* CaAgKF6 [R-3]: DFT (r2SCAN) average volume per atom 17.2 Å³ per atom
* NaNiO2 [P2/c]: r2SCAN+U average volume per atom 9.8 Å³ per atom; vs lab value: NaNiO2 (C2/m): volume = 9.98 Å³/atom (diffraction)